Calculated properties

| Formula | Space group | System | Method | Atomic volume [A^3/atom] | experiment |
|---|---|---|---|---|---|
| triclinic Ta2AgCl12 | P-1, triclinic | - | r2SCAN+D3(BJ)-ATM | 26 | - |
| tetragonal Mg5Zr3 | I4/mmm, tetragonal | - | rev-vdW-DF2 | 22 | - |
| hexagonal CaPdP | P63/mmc, hexagonal | - | rev-vdW-DF2 | 20 | - |
| ScAu2Sn | I4/mmm | - | rev-vdW-DF2 | 20 | - |
| monoclinic Rb2Li2SnO4 | C2/m, monoclinic | - | r2SCAN | 14 | - |
| cubic BeO2 | Pa-3, cubic | +2% isotropic strain within the (001) plane | rMS-RPBEl | 7 | - |
| tetragonal SrSeO4 | I41/a, tetragonal | -2.25% isotropic strain within the (001) plane | vdW-DF-cx | 14 | unstrained SrSeO4 (P21/c): volume = 14.52 Å³/atom (diffraction) |
| monoclinic Lu2ScSn3O6 | C2/m, monoclinic | - | PBEsol | 16 | - |
| cubic Ba4PoTe3 | Pm-3m, cubic | +0.8% isotropic strain within the (001) plane | PBEsol | 43 | - |
| monoclinic K2H2S | C2/c, monoclinic | - | r2SCAN | 21 | - |
| Rb2PtS2 | Immm | - | PET-MAD-S 1.6 (machine-learned potential) | 26 | volume = 26.33 Å³/atom (diffraction) |
| monoclinic MgNbVO2F8 | Cm, monoclinic | under uniaxial strain of +3.6% in the [100] direction | r2SCAN+rVV10 | 15 | - |
| trigonal CuAlSe2 | P3m1, trigonal | - | r2SCAN+SOC | 22 | CuAlSe2 (I-42d): volume = 21.54 Å³/atom (diffraction) |
| monoclinic SnSi4C | Cm, monoclinic | - | r2SCAN+SOC | 19 | - |
| orthorhombic GaAl3N3P | Amm2, orthorhombic | P = 3 GPa | LDA | 12 | - |
| NiAs-type AlP | P63/mmc | at 2 GPa | OFR2 | 16 | - |